DFT results

HSE03 run on C54 RuAl₂ (010), 8.0 Å thin film finished: calculated E_g = 0.00 eV [lab value: bulk RuAl2 (Fddd): band gap 0.3 eV (polycrystal, 95% dense, Arrhenius fit of resistivity above 500 K)]
r2SCAN run on orthorhombic Mn₆B₂Si (space group Immm, orthorhombic), neutral B vacancy (VB) (10-fold site), 36-atom cell, chemical potentials of the pure elements (remark: doubtful: the cells may be in different spin or electronic states, so their differences needn't come from the stated change) finished: ΔE_f = -2.27 eV
HISS run on WPt5Cu4 (space group P4/mmm) finished: calculated E_g = 0.00 eV
r2SCAN+SOC run on hexagonal SrMgCu₂ (space group P6₃/mmc, hexagonal), neutral interstitial Cu (Cuᵢ), 32-atom host supercell finished: density of states within about 0.4 eV of the Fermi energy = 0.447 states/eV per atom
PET-MAD-S 1.6 (machine-learned potential) run on MgAgCl3 (space group R-3) finished: cell volume per atom = 22.3 Å^3/atom
PET-OMat-S (machine-learned potential) run on orthorhombic SrRhZn (010) (space group Pnma, orthorhombic), 9.0 Å thin film finished: specific surface energy = 0.69 J m⁻²
PBEsol+DMFT run on cubic HfCoNi₄ (space group F4̄3m, cubic), Au substituting for Ni (AuNi), 1 out of 16 finished: highest long-lived on-site d-electron moment in the paramagnetic (PM) phase = 1.586 μ_B, largest instantaneous d-shell magnetic moment = 1.837 μ_B
PBEsol run on Y2CSe (space group P63/mmc), Sb substituting for Se, 1 in 8 finished: density of states within about 0.4 eV of the Fermi energy = 0.189 states/eV per atom